First-principles data

1. CdI2-type SnSe2, two-dimensional (2D) nanosheet, 2 layers: PBE+D3 theoretical direct gap Eg,dir 0.922 eV [measured: bulk SnSe2 (CdI2 type, P-3m1): smallest direct gap = 1.62 eV (single crystal, 300 K, forbidden direct transitions, optical absorption edge)]
2. InTlS2-II in R-3m, (11-20) face, 5.8 Å film: HSE06@PBE theoretical direct gap Eg,dir 1.603 eV [measured: bulk InTlS2 (layered, C2/c): smallest direct gap = 2.58 eV (10 K, absorption and reflection spectroscopy)]